DFT results

When Rb3Na2Br5 (I4/mmm) (pressurized to 8 GPa) is calculated with PBE, the calculated band gap is 4.5 eV.
We ran HSE06 on CoInO3 (R32) (pressurized to 4 GPa) and found that its calculated band gap is 3.6 eV.
We ran HSE06 on AlCdInO4 (R3m) and found that its calculated band gap is 2.7 eV.
When MoNbS2Se2 (P-6m2) is calculated with LDA, the calculated band gap is 0.0 eV.
We ran HSE06@PBE on Hf5S9Se (P3m1) and found that its calculated band gap is 1.2 eV.
We ran PBEsol on MgGeO3 (C2/m) (+3% biaxial strain in the (001) plane) and found that its calculated band gap is 2.5 eV. In experiments on unstrained MgGeO3 (Pbca), the optical gap is 5.68 eV (polycrystal, 295 K, diffuse reflectance).
We ran PBE0@PBE on GaAlPSb (Pmm2) (shear strain of +6.75% between the [010] and [001] directions) (remark: doubtful: the step to a band edge, which was taken from another method's bands, may not hold here) and found that its calculated band gap is 1.3 eV.
When Cd2Zn3S3Se2 (R3m) (+1.6% biaxial strain in the (0001) plane, other dimensions held) is calculated with LDA, the calculated band gap is 1.0 eV.
We ran r2SCAN on K4CrPtF12 (R-3m) and found that its calculated band gap is 0.0 eV.
When CdZnSeTe (R3m) (-3.6% biaxial strain in the (10-10) plane) is calculated with PBE+SOC, the calculated band gap is 0.4 eV.
We ran LDA on ZrNi4Pd (F-43m) and found that its calculated band gap is 0.0 eV.
We ran PBEsol on sigma-phase Ta2Al (pressurized to 7.5 GPa) and found that its calculated band gap is 0.0 eV. Measurements on Ta2Al (P42/mnm) at ambient pressure find a band gap of 0 eV (metallic, no gap).
We ran HSE06@PBE on ZnO (P42/mnm) and found that its calculated band gap is 2.5 eV. Experiment gives ZnO (wurtzite, P63mc) a band gap of 3.37 eV.
When SnGeSi2Se8 (Imm2) is calculated with PBEsol, the calculated band gap is 0.0 eV.
When Zn2Ge3Sn3O8 (P4mm) is calculated with HSE06, the calculated band gap is 1.5 eV.
We ran HSE06@PBE on silver lanthanum tungstate (C2/m) and found that its calculated band gap is 4.7 eV.
We ran PBEsol on a 2D form of indium(I) chloride and found that its calculated band gap is 2.6 eV.
When AlGa3N4 (P3m1) is calculated with AM05, the calculated band gap is 2.3 eV. Measurements on AlGa3N4 (alloy, P63mc) find a band gap of 3.95 eV (film, 106 nm, 300 K, spectroscopic ellipsometry).
We ran HSE06 on BaAlSiH (P3m1) and found that its calculated band gap is 1.2 eV.
When arsenic (Cmce) (pressurized to 0.5 GPa) is calculated with LDA, the calculated band gap is 0.0 eV. In the lab, As (orthorhombic, Cmce) at ambient pressure shows a band gap of 0.3 eV (approximate, electrical gap, conductivity vs temperature).
We ran PBEsol on strontium hafnate (P4/mbm) (-1.5% [110] uniaxial strain) and found that its calculated band gap is 3.6 eV. Experiment gives unstrained SrHfO3 (cubic perovskite, Pm-3m) a band gap of 6.1 eV.
We ran PBE on Cs4SnO4 (P-1) (constrained to the Rb4SnO4 lattice) and found that its calculated band gap is 2.7 eV.
We ran HSE06@PBE on CdZn3S4 (P3m1) ((10-10) plane strained biaxially by +0.75%) and found that its calculated band gap is 2.4 eV. As measured, Cd0.25Zn0.75S (alloy, P63mc) has a band gap of 3.2 eV (film, optical absorption).
We ran r²SCAN+D4 on Mg2CdPAs (P3m1) (remark: doubtful: the k-points may have missed a band edge, or a crossing of bands) and found that its calculated band gap is 1.0 eV.